Simulation summary

formula & symmetry & system & method & vacuum work function [eV] & observed \\
\hline
AlZr3 & No. 194 & (20-21)-oriented surface & r²SCAN & 3.9 & - \\
SnPt3 & No. 139 & (2 1 3)-oriented surface & r²SCAN & 5.0 & - \\
Sc5C2N2 & No. 166 & (0001)-oriented surface & r²SCAN+rVV10 & 4.0 & - \\
CoLaSi & No. 198 & (2 1 0)-oriented surface, ISPIN = 1 & r²SCAN & 3.4 & CoLaSi (P4/nmm): work function = 2.7 eV \\
NbPt & Pmma & (111) surface & r²SCAN & 4.4 & - \\
RuScBa3AsO4 & No. 129 & (0 0 1)-oriented surface & GGA-PBEsol & 1.2 & - \\
HfTcSi2 & Pbam & (100) surface & r²SCAN & 4.0 & - \\
ScGeO & P4/nmm & (100) surface & r²SCAN & 3.8 & - \\
In2Te & P-3m1 & (01-12) surface & r²SCAN+rVV10 & 3.8 & - \\
Rh2FeMg & No. 225 & (2 1 0)-oriented surface & r²SCAN & 4.1 & - \\
Er6Cu2Al & Immm & (011) surface & r²SCAN & 3.4 & - \\
TcZr & No. 221 & (2 1 0)-oriented surface & r²SCAN & 3.7 & - \\
FeRh3Zn2 & P-3m1 & (11-20) surface & r²SCAN & 4.8 & - \\
NiRhAl2 & P4/mmm & (103) surface, no spin & r²SCAN+rVV10 & 4.6 & - \\
C14 HfAl2 & P63/mmc & (10-10) surface & GGA-PBEsol & 4.0 & - \\
MoB4 & No. 166 & (01-12)-oriented surface & r²SCAN+rVV10 & 4.8 & - \\
BiSn3Sc2 & No. 141 & (1 1 6)-oriented surface & r²SCAN & 4.2 & - \\
NiCoW4B4 & No. 47 & (1 2 1)-oriented surface, ISPIN = 1 & r²SCAN & 4.7 & - \\
TmCoGa5 & P4/mmm & (112) surface, no spin & r²SCAN & 4.4 & - \\
Ta7Nb12N20 & P-6m2 & (0001) surface & r²SCAN & 6.4 & - \\
Nb5Ge3B & No. 62 & (1 0 1)-oriented surface & r²SCAN & 4.4 & - \\
Co12Pt17 & I-43m & (100) surface & r²SCAN & 5.0 & - \\
PdRe4V2Ti3 & No. 123 & (1 1 2)-oriented surface & r²SCAN & 4.0 & - \\
Al2CuMg & No. 63 & (0 1 0)-oriented surface & r²SCAN & 3.6 & - \\
Hf2Zr2Pb2C3 & P-3m1 & (0001) surface & r²SCAN & 4.8 & - \\
Fe2MnB & No. 62 & (2 1 0)-oriented surface & r²SCAN & 3.7 & - \\
IrRu2V & No. 63 & (1 1 0)-oriented surface & r²SCAN & 4.9 & - \\
TiKO2 & No. 166 & (0001)-oriented surface & r²SCAN & 2.7 & - \\
Au5Al6O12 & P-62m & (10-10) surface & r²SCAN & 5.4 & - \\
Hf3Ge & P42/n & (130) surface & r²SCAN & 3.7 & - \\
GaTi3CsSb4 & No. 191 & (0001)-oriented surface & r²SCAN+rVV10 & 2.6 & - \\
LaTaC2 & R-3m & (10-14) surface & r²SCAN+rVV10 & 3.1 & - \\